First-principles data

Task: estimate the r²SCAN+D3(BJ) result for HgCd2MgTe4 (space group P-42m, No. 111).
Answer: calculated Eg (direct) 1.119 eV

Q: What does MVS give for RbAg2AuS2 (space group C2/m) (-0.8% biaxial strain in the (010) plane)?
A: The calculated bandgap is 2.1 eV.

Task: estimate the DFT (PBEsol) result for CaSi2 (space group P4332, No. 212).
Answer: shear modulus (VRH average) 21.38 GPa, aggregate Young's modulus Y (VRH) 58.01 GPa, elastic constant C11 79.25 GPa, elastic constant C12 61.69 GPa, elastic constant C44 38.19 GPa and polycrystalline Poisson's ratio ν (Hill average) 0.357

Q: What does HSE06 hybrid DFT give for NiCuMoTi3 (space group I4/mmm, No. 139)?
A: The N(E) within ~0.4 eV of EF is 0.782 states/eV per atom.

Task: estimate the optB88-vdW result for Pt2TiSe5Te (space group Cm, No. 8).
Answer: volume per atom 24 Å³ per atom

Q: What does DFT-LDA give for fluorite-type Al2Pt (under uniaxial strain of -2.4% in the [001] direction)?
A: The volume per atom is 17 Å³ per atom.
As measured, unstrained Al2Pt (Fm-3m) has a volume of 17.20 Å³/atom (diffraction).

Q: What does AM05 give for Hf2N2Se (space group P-3m1, No. 164) (remark: doubtful: it includes the strain energy of another functional's geometry)?
A: The formation energy is -1.7 eV atom⁻¹.

Task: estimate the optB88-vdW result for ordered HgS0.5Te0.5 (space group P3m1, No. 156).
Answer: volume per atom 32 Å³ per atom

Task: estimate the HSE06 hybrid DFT result for Cu3KO2 (space group P-3m1, No. 164) (remark: doubtful: two programs disagree under PBEsol).
Answer: unit-cell edge length c 5.067 angstrom and average of the 18 shortest interatomic distances from the K site 3.543 angstrom

Task: estimate the HSE12 result for Ta4Nb2Mo (space group Cmmm).
Answer: calculated bandgap 0.0 eV

Q: What does optB86b-vdW give for WTi5 (space group P4/mmm, No. 123)?
A: The formation energy is 0.1 eV atom⁻¹.

Task: estimate the r²SCAN+rVV10 result for PdNi2Na2Se4 (space group C2/m, No. 12).
Answer: volume per atom 21 Å³ per atom

Task: estimate the DFT (PBEsol) result for ordered In0.5Ga0.5Sb (space group P-4m2, No. 115) (2/2 SL).
Answer: volume per atom 32 Å³ per atom

Task: estimate the HSE06 hybrid DFT result for ordered MgTe0.75Se0.25 (space group P-43m, No. 215) (remark: doubtful: it includes the strain energy of another functional's geometry).
Answer: ΔE_mix vs. F-43m MgTe and F-43m MgSe 14.67 meV per atom

Q: What does vdW-DF3-opt2 give for Ga2Cu2YMg (space group P-3m1, No. 164) (cell parameters taken from MgYIr2Ga2)?
A: The N(E) within ~0.2 eV of EF is 0.482 states/eV per atom.

Task: estimate the DD-PBE0+SOC result for Sr2AsI (space group R-3m, No. 166).
Answer: calculated bandgap 2.5 eV